## TiCo₂Cu (P4/mmm)
DFT (PBEsol) results
unit cell dimension a: 3.681 angstrom
lattice constant c: 3.349 angstrom
crystallographic density D_x: 8.390 g/cc
average nearest-neighbor distance: 2.488 angstrom
avg. distance from Cu to its 12 NNs: 2.526 angstrom

## 3R-TaSe₂ (R3m)
r2SCAN+D3(BJ) results
unit cell dimension a: 3.450 angstrom
lattice constant c: 19.30 angstrom
crystallographic density D_x: 8.486 g/cc
average nearest-neighbor distance: 2.593 angstrom
avg. distance from Se to its 3 NNs: 2.593 angstrom
lab value: a = 3.428 Å (3R), density = 8.6 g/cm³ (3R)

## YNi₂Ge₂ (P4/nmm)
DFT (r2SCAN) results
unit cell dimension a: 4.053 angstrom
lattice constant c: 9.590 angstrom
crystallographic density D_x: 7.413 g/cc
average nearest-neighbor distance: 2.502 angstrom
avg. distance from Ge to its 4 NNs: 2.364 angstrom

## Al₃BiTe₂ (I4/mmm)
DFT (r2SCAN) results
unit cell dimension a: 4.147 angstrom
lattice constant c: 17.61 angstrom
crystallographic density D_x: 5.980 g/cc
average nearest-neighbor distance: 2.899 angstrom
avg. distance from Bi to its 6 NNs: 2.930 angstrom

## Ti₂Sn (P6₃/mmc)
DFT (r2SCAN) results
unit cell dimension a: 4.734 angstrom
lattice constant c: 5.624 angstrom
crystallographic density D_x: 6.525 g/cc
average nearest-neighbor distance: 2.759 angstrom
avg. distance from Sn to its 11 NNs: 2.933 angstrom
lab value: a = 4.653, c = 5.7 Å (Ni2In type)

## PbZnSe₂, two-dimensional (2D) nanosheet, 2L, parallel orientation, Se eclipsing Se
rev-vdW-DF2 results
unit cell dimension a: 4.033 angstrom
average nearest-neighbor distance: 2.585 angstrom
thickness between the outermost atoms: 12.81 angstrom
vertical separation of the two layer centers: 7.864 angstrom

## GaSe, two-dimensional (2D) nanosheet, 2L, parallel orientation, Se eclipsing Se
HSE06+D3 results
unit cell dimension a: 3.766 angstrom
average nearest-neighbor distance: 2.453 angstrom
thickness between the outermost atoms: 13.50 angstrom
vertical separation of the two layer centers: 8.750 angstrom

## VSn (P6/mmm)
DFT (r2SCAN) results
unit cell dimension a: 5.439 angstrom
lattice constant c: 4.622 angstrom
crystallographic density D_x: 7.136 g/cc
average nearest-neighbor distance: 2.744 angstrom
avg. distance from Sn to its 6 NNs: 2.769 angstrom

## NiPdSi (P4/nmm)
DFT (r2SCAN) results
unit cell dimension a: 3.534 angstrom
lattice constant c: 6.046 angstrom
crystallographic density D_x: 8.496 g/cc
average nearest-neighbor distance: 2.321 angstrom
avg. distance from Pd to its 13 NNs: 2.774 angstrom

## AgAlS2 (P3m1)
hybrid DFT (HSE06) results
unit cell dimension a: 3.519 angstrom
lattice constant c: 6.858 angstrom
crystallographic density D_x: 4.492 g/cc
average nearest-neighbor distance: 2.413 angstrom
avg. distance from Ag to its 4 NNs: 2.645 angstrom
lab value: a = 3.5, c = 6.84 Å (diffraction); AgAlS2 (chalcopyrite, I-42d): density = 3.94 g/cm³

## AgCuCdSnSe₄ (I4̄)
DFT (r2SCAN) results
unit cell dimension a: 5.864 angstrom
lattice constant c: 12.21 angstrom
crystallographic density D_x: 5.683 g/cc
average nearest-neighbor distance: 2.505 angstrom
avg. distance from Se to its 4 NNs: 2.577 angstrom

## BaCuBi (P6₃/mmc)
DFT (r2SCAN) results
unit cell dimension a: 4.720 angstrom
lattice constant c: 9.604 angstrom
crystallographic density D_x: 7.346 g/cc
average nearest-neighbor distance: 3.027 angstrom
avg. distance from Bi to its 3 NNs: 2.725 angstrom
lab value: a = 4.726, c = 9.438 Å (diffraction)